[DFT-PBEsol] Ga10Ni2ScY [Pmmm] (remark: doubtful: it includes the strain energy of another functional's geometry): formation energy = -0.49 eV per atom
[DFT-PBE] CdAuDy6 [Pm-3], 6 GPa: density of states within about 0.2 eV of the Fermi level = 3.592 states/eV per atom, spin polarisation near the Fermi level = -65.65 %, largest spin moment on one atom = 4.625 μB
[DFT-PBE] Pt2Ru3 [P-3m1], in the Ru3Ni2 lattice: mean distance to the nearest neighbour = 2.402 Å, mean distance from the Pt site to its 11 nearest neighbours = 2.558 Å
[PBE+U] NiLiI3O9 [P-1]: formation energy = -1.09 eV per atom
[DFT-PBE] NbTaPdS6, two-dimensional crystal: density of states within about 0.2 eV of the Fermi level = 0.156 states/eV per atom
[DFT (LDA)] GaVO4 (gallium orthovanadate) [Cmmm]: calculated smallest direct gap = 0.382 eV
[DFT-PBE] MoOS [F-43m], +3.6% shear strain between [001] and [110]: net magnetic moment = 0.67 μB per atom
[vdW-DF] Sr2ZrPbO6 [Amm2], on the lattice of Sr2ZrTiO6: calculated band gap = 1.50 eV
[DFT-r2SCAN] AlP (aluminum monophosphide) [P-6m2]: volume = 16.7 Å³ per atom
[DFT (LDA)] HfZrTiTe6 [P3m1], +1.5% biaxial strain in the (0001) plane, other dimensions held: calculated band gap = 0.00 eV
[PBE+D3(BJ)] InS (indium(II) sulfide) [R3m] (remark: doubtful: the reference from which the result counts may be unsound): formation energy = -0.59 eV per atom [measured: InS (Pnnm): formation enthalpy = -138.1 kJ/mol (298.15 K)]
[DFT-PBEsol] Co4CaO8 [R-3m]: density of states within about 0.4 eV of the Fermi level = 0.562 states/eV per atom, spin polarisation near the Fermi level = -61.56 %, largest spin moment on one atom = 0.412 μB
[PET-MAD-S 1.6 (machine-learned potential)] VScSi2 [Pmn2_1], under biaxial strain of +1% in the (001) plane: volume = 15.5 Å³ per atom
[r2SCAN+D3(BJ)] NbTaS3Se [P3m1]: formation energy = -1.19 eV per atom
[DFT-PBEsol] SnCdSi2O6 [C2/c], under biaxial strain of +2.4% in the (001) plane: mean electron effective mass = 1.81 electron masses
[DFT-PBEsol] NbCrN2 [P-6m2], ferromagnetic (0001) planes stacked antiferromagnetically: volume = 9.3 Å³ per atom
[PET-OMat-S (machine-learned potential)] Ruddlesden-Popper distrontium titanate [I4/mmm], under biaxial strain of -2% in the (110) plane: volume = 13.6 Å³ per atom [measured: unstrained Sr2TiO4 (I4/mmm): volume = 13.58 Å³/atom (diffraction)]
[vdW-DF] WSnO5 [Amm2] (remark: doubtful: the gap is so narrow that the bands may be inverted): mean electron effective mass = 0.27 electron masses
[MACE-MPA-0 (machine-learned potential)] SnGe2O3 [P4/mmm]: formation energy = -0.89 eV per atom
[PBE+D3(BJ)] Sn2SSe3 [P-3m1], under biaxial strain of +3% in the (0001) plane: lattice constant a = 3.912 Å, lattice constant c = 22.94 Å, density = 5.531 g/cm³, mean distance to the nearest neighbour = 2.719 Å, shortest distance from S to its first shell of neighbours = 2.661 Å, longest distance from S to its first shell of neighbours = 2.661 Å
[DFT-PBE] Cr2YLaO6 [R3], -1% strain applied along the [0001] axis: calculated smallest direct gap = 1.559 eV
[PET-OMat-S (machine-learned potential)] Ga3Al3As5P [P3m1]: shear modulus (Hill average) = 40.53 GPa, Young's modulus (Hill average) = 100.7 GPa, elastic constant C11 = 126.0 GPa, elastic constant C12 = 38.64 GPa, elastic constant C13 = 30.31 GPa, elastic constant C33 = 135.3 GPa
[r2SCAN+rVV10] ZnPbTe2 [P6_3mc]: lowest optical phonon at the zone centre (negative if imaginary) = 19.24 cm⁻¹
[rSCAN] ZnCdGe4O10 [Amm2]: calculated band gap = 2.05 eV
[DFT-PBEsol] CSi3 [P3m1]: density of states within about 0.2 eV of the Fermi level = 0.222 states/eV per atom, mean Fermi velocity = 5.243 10⁵ m/s
[HSE06@PBE] Ga3InO6 [Cm]: calculated smallest direct gap = 3.500 eV [measured: In0.5Ga1.5O3 (alloy, monoclinic beta-Ga2O3 type (dominant), C2/m): band gap = 4.55 eV (film)]
[SevenNet-l3i5 (machine-learned potential)] MoWTe4, two-dimensional crystal, +1% in-plane biaxial strain: lowest optical phonon at the zone centre (negative if imaginary) = 52.64 cm⁻¹
[DFT-PBEsol] TiWTe8 [P422]: lattice constant a = 6.446 Å, lattice constant c = 6.738 Å, density = 7.429 g/cm³, mean distance to the nearest neighbour = 2.816 Å
[DFT-PBEsol] HgCdSeTe [Pm]: volume = 31.5 Å³ per atom
[DFT-r2SCAN] L10 NiFe [P4/mmm], at 15 GPa: density of states at the Fermi level = 0.520 states/eV per atom, mean Fermi velocity = 5.693 10⁵ m/s, spin polarisation near the Fermi level = -53.39 %, largest spin moment on one atom = 2.855 μB [measured: Fe0.5Ni0.5 (alloy, Fm-3m) at ambient pressure: ordered moment = 2.6 μB (for Fe, neutron diffraction and magnetometry)]
[DFT-PBE] LiScO2 (lithium scandium oxide) [P6_3/mmc]: formation energy = -2.85 eV per atom
[B3LYP] CuInSe2 [P3m1], +2% biaxial strain in the (0001) plane (remark: doubtful: the k-mesh, or the interpolation on it, may be too coarse): calculated band gap = 0.44 eV [measured: unstrained CuInSe2 (phase not stated): band gap = 1.04 eV (bulk)]